First-principles data

According to DFT-HSE06, TaMo8 [I4/mmm] has a cell volume per atom of 16 A^3/atom.
According to TM, Hf₂MoAg [P4/mmm] has a formation enthalpy of -0.1 eV atom⁻¹.
At the DFT-r2SCAN level, V (vanadium metal) [Im3̄m] shows a cell volume per atom of 13 A^3/atom. Measurements on it find a volume of 13.82 Å³/atom (diffraction).
At the PET-OMAD-S (machine-learned potential) level, SrIrAl₄Si₂ [P4/mmm] shows a formation enthalpy of -0.6 eV atom⁻¹.
At the DFT-PBEsol level, LiCdP [R3̄m] shows a lowest optical-branch frequency at the BZ center (negative for an imaginary mode) of 60.09 cm⁻¹, an average lattice thermal conductivity at room temperature of 3.144 W/(m·K), a lattice contribution to the thermal conductivity normal to the c axis at room temperature of 3.632 W/(m·K), a c-axis component of the lattice thermal conductivity tensor at room temperature of 2.168 W/(m·K) and a directionally averaged lattice thermal conductivity at room temperature without isotope scattering of 3.188 W/(m·K).
According to DFT-PBEsol, FrLuSe₂ [R3̄m] (under biaxial strain of -0.8% in the (101̄0) plane) (remark: without LO-TO splitting) has a highest phonon wavenumber at q = 0 (without LO–TO splitting) of 168 cm⁻¹.
According to PET-OMat-S (machine-learned potential), Hg₃Mg₃ZnSe₇ [R3] has a bulk modulus of 45 GPa.
At the revTPSS level, NaYRuH₆ [F4̄3m] shows a cell volume per atom of 9 A^3/atom.
At the DFT-PBEsol level, Be3Cu5S6Se2 [P3m1] shows a formation enthalpy of -0.5 eV atom⁻¹.
At the DFT-PBEsol level, BaGeSb [P-6m2] (remark: doubtful) shows a density of states within about 0.2 eV of the Fermi energy of 0.512 states/eV per atom and an average vF of 6.112 10⁵ m/s.
According to DSH, NaZnTeH [R-3m] has a calculated minimum direct energy gap of 3.973 eV.
According to DFT-r2SCAN, ordered CaCuP₀.₅As₀.₅ [P6̄m2] (uniaxially strained by -0.8% along [11̄00]) has a strain averaged over the two transverse directions of 0.202 %.
According to DFT-PBEsol, Eu₂NiPdZn₂Al₄ [Amm2] has a density of states within about 0.4 eV of the Fermi energy of 1.708 states/eV per atom, a spin polarisation in the vicinity of the Fermi level of 67.28 %, a modulus of rigidity (Hill average) of 33.29 GPa, a polycrystalline Young's modulus (Hill) of 87.81 GPa, an ω_max(Γ) of the simulation cell of 334.8 cm⁻¹ and a highest spin magnetic moment among all atomic sites of 6.681 μB.
According to r2SCAN+D3(BJ), Bi2Te3-type In2Te3 [R-3m] has an a-axis lattice constant of 4.266 Å, a lattice parameter c of 29.41 Å, a density of 6.582 g cm⁻³, a mean nearest-neighbour (NN) spacing of 2.930 Å, a shortest In–neighbor distance in the first coordination shell of 2.877 Å and a maximum first-shell bond length around indium of 3.145 Å. In experiments on it, a = 4.27, c = 29.65 Å (tetradymite type, high-pressure phase). In experiments on In2Te3 (F-43m), the density is 5.78 g/cm³ (300 K).
According to HSE06+BSE, cubic perovskite strontium metasilicate (uniaxially strained by -1.6% along [110]) has an index of refraction n at a wavelength of 589 nm accounting for electron-hole attraction of 1.979. In experiments on unstrained SrSiO3 (monoclinic), the refractive index is 1.599 (at 589 nm, smaller of two listed indices).
According to DFT-PBEsol, CsKSn₂O₃ [C2] (cell parameters taken from CsKPb₂O₃) has a lowest optical-branch frequency at the BZ center (negative for an imaginary mode) of 39.45 cm⁻¹, a mean clamped-ion dielectric constant of 4.714 and a polarization-averaged long-wavelength refractive index of 2.171.